Within SCAN, cubic CoCu2 (Fm-3m, cubic) is found to have a net magnetic moment μ of 0.7 μB per atom.

Cu6AlGa (Pmm2) was studied in SevenNet-l3i5 (machine-learned potential), where its bulk modulus B0 equals 134 GPa.

orthorhombic MnNi (Amm2, orthorhombic) (under uniaxial strain of +2% in the [010] direction) was studied in MEAM (force field), where its energy relative to the unstrained structure equals 2.372 meV/atom and its uniaxial normal stress (compression negative) equals 3.110 GPa.

Within DFT (PBEsol), rhombohedral ordered Ga0.5Al1.5O3 (R-3, rhombohedral) (under biaxial strain of +1% in the (0001) plane) is found to have a frequency of the lowest Γ-point optical mode (negative values denote imaginary frequencies) of 208.2 cm⁻¹, a ⟨ε∞⟩ of 3.404, a static refractive index n(0) averaged over directions of 1.845 and an optical birefringence (extraordinary minus ordinary) of 0.012.

Within DFT (r2SCAN), tetragonal Ba2ZrSnO6 (P4/mmm, tetragonal) is found to have a reciprocal of the direction-averaged inverse hole effective mass of 1.311 m0.

Within DFT (PBEsol), FeNiO2 (C2/m) is found to have an atomic volume of 9 Å³/atom.

Within PBE+D3(BJ), cubic RbCdBr3 (Pm-3m, cubic) is found to have a Poisson's ratio νH in the Hill approximation of 0.309, an isotropic aggregate VP of 3.197 km/s, a vt (polycrystal) of 1.682 km/s and a θD^el of 174.0 K.

orthorhombic Ca2BiNbO6 (Pmm2, orthorhombic) was studied in revTPSS (remark: doubtful), where its reciprocal of the direction-averaged inverse hole effective mass equals 1.156 m0.

Within DFT (PBEsol), orthorhombic Mn2AuAl (Pmmm, orthorhombic) (under biaxial strain of +0.75% in the (001) plane) is found to have an atomic volume of 14 Å³/atom.

Within rev-vdW-DF2, beta-SnSe (Cmcm) is found to have a theoretical band gap Eg of 0.2 eV. Experimentally, SnSe (phase not stated) has a band gap of 0.9 eV (indirect, bulk).

CdZn2O3 (I-4m2) (+1.5% biaxial strain in the (001) plane, other dimensions held) was studied in HSE06@PBE, where its theoretical band gap Eg equals 1.7 eV.

trigonal Au4Co2Pd3Sb3 (P3m1, trigonal) was studied in DFT (PBE), where its atomic volume equals 20 Å³/atom.

Within DFT-LDA, cubic AlLaO3 is found to have an atomic volume of 10 Å³/atom. When AlLaO3 (Pm-3m) is measured, the volume is 11.08 Å³/atom (diffraction).

tetragonal ZnSn3O4 (I4mm, tetragonal) (under uniaxial strain of +2% in the [001] direction) was studied in PBE+D3(BJ), where its frequency of the lowest Γ-point optical mode (negative values denote imaginary frequencies) equals 80.81 cm⁻¹, its ⟨ε∞⟩ equals 7.216 and its static refractive index n(0) averaged over directions equals 2.686.

L12 Ni3Fe (Pm-3m) (+0.8% biaxial strain in the (110) plane) was studied in DFT (PBEsol), where its average DOS within approximately ±0.2 eV of the Fermi level equals 0.752 states/eV per atom, its spin polarization near EF equals -59.99 %, its maximum site-projected spin moment equals 2.844 μB, its energy relative to the unstrained structure equals 1.708 meV/atom and its avg. in-plane stress (+ = tension) equals 3.414 GPa. In experiments on unstrained Ni3Fe (Pm-3m), the ordered moment is 2.75 μB (for Fe, neutron diffraction).

orthorhombic Hf3VCN3 (Amm2, orthorhombic) was studied in DFT (PBE), where its net magnetic moment μ equals 0.1 μB per atom.

trigonal HgCd2S2Se (P3m1, trigonal) was studied in r2SCAN+D3(BJ) (remark: doubtful: it includes the strain energy of another functional's geometry), where its ΔEf equals -0.6 eV per atom.

Within MACE-MPA-0 (machine-learned potential), rhombohedral ordered Ge0.5Si3Sn0.5C3 (R3m, rhombohedral) is found to have a ΔEf of 0.1 eV per atom.

cubic Rb2PdF6 (Fm-3m, cubic) was studied in DFT (PBEsol), where its cell length a equals 8.559 Å, its volumetric mass density equals 4.146 g/cc and its average nearest-neighbor distance equals 2.172 Å. In the lab, it shows a = 8.57 Å (diffraction).

Within PBE+U, orthorhombic CsCuCoF6 (Imma, orthorhombic) is found to have a ΔEf of -2.3 eV per atom.

Within DFT (PBE), BaTiTe3 (Pm) is found to have a ΔEf of -1.0 eV per atom.

Within DFT (PBEsol), monoclinic ordered Hf0.25Ti0.75O2 (Cm, monoclinic) (+2.25% [100]/[010] shear strain) is found to have an average nearest-neighbor distance of 1.873 Å, a shortest Ti–neighbor distance in the first coordination shell of 1.737 Å and a distance from titanium to the furthest atom in its first coordination sphere of 2.138 Å.

monoclinic Ru2CoNiSi8 (C2/m, monoclinic) (under biaxial strain of +1% in the (001) plane) was studied in DFT (PBE), where its distance from silicon to the furthest atom in its first coordination sphere equals 2.920 Å and its lattice strain Δd/d0 of the (001) planes equals -1.046 %.

monoclinic Ge2Si5C5 (Cm, monoclinic) was studied in DFT (r2SCAN), where its ΔEf equals 0.6 eV per atom.